Computed values

[PBEsol] BrMg16S15(1 1 0) surface in I-43m: surface formation energy = 0.57 J/m²
[r2SCAN+rVV10] BaLiPb11 in C2/m: shear modulus G = 9 GPa, E-modulus = 26 GPa
[r2SCAN+rVV10] CdMg2S2Se in Cmc21: shear modulus G = 18 GPa, E-modulus = 48 GPa
[derived from the study of a defect (r2SCAN, against HSE06's band edges), and from the study of self-trapping (r2SCAN, with the carrier's self-interaction removed)] Ca3O8Ta2 in I41/a: ΔE for replacing h⁺ with H⁺ = -1.38 eV
[r²SCAN] Ag3Au2Sn in R32: shear modulus G = 19 GPa, E-modulus = 55 GPa
[r2SCAN+rVV10] BiInO3 in R3c: E_form = -1.60 eV atom⁻¹
[r²SCAN] Ti5In in Cmmm, (010) surface (remark: on the Ti side of (010), next to Ti): activation barrier Ea for dissociative adsorption of CH4(g) calculated with the r2SCAN functional = 0.61 eV, r2SCAN energy of CH4 fragments coadsorbed on neighboring sites = -0.91 eV, CH4 dissociation TS energy (r2SCAN) = 0.61 eV
[r2SCAN (on a learned potential's structures, which DFT didn't relax again where its forces were small, with any size correction from that potential's own relaxations)] BaN8SrV4 in P-31m: lowest energy barrier for long-range migration of interstitial Cu = 0.604 eV
[HSE06] B6O13Zn4 in I-43m: calculated minimum direct band gap = 5.62 eV, mass density = 4.26 g cm⁻³, formation energy with respect to competing phases = -31 meV atom⁻¹; vs measured: band gap = 5.71 eV (UV cutoff edge in transmission)
[r²SCAN] AlCu8Si2(0 0 1) surface in Immm: surface formation energy = 1.35 J/m²
[r2SCAN+rVV10] OsSbTe in P21/c: calculated band gap Eg = 0.99 eV
[r2SCAN+rVV10] covellite CuS in P63/mmc, no spin: E_form = -0.28 eV atom⁻¹; vs measured: CuS (P63/mmc): formation enthalpy = -53.1 kJ/mol (298 K)
[the study of adsorption in BEEF-vdW (on RPBE's structures)] BNZr4(1 0 1) surface in Imma: σ_BEEF-vdW(ΔE_ads(H)) = 0.13 eV, σ(E_ads) of OH from the BEEF-vdW ensemble = 0.34 eV, σ_BEEF-vdW(ΔE_ads(H) − ΔE_ads(OH)) = 0.22 eV
[the study of a defect (r2SCAN, against HSE06's band edges)] Ga4O8Si in C2/m, calcium interstitial defect (Ca_i): E_f(defect) at EF = (EV + EC)/2 for the most favorable chemical potentials = -0.33 eV, interstitial E_f at EF = Eg/2 (elemental chemical potential) = -4.41 eV
[r²SCAN] HgLu2O4 in Fd-3m: volume = 15.0 Å³/atom
[r²SCAN] ScMg2Rh3 in P-3m1: E_form = -0.73 eV atom⁻¹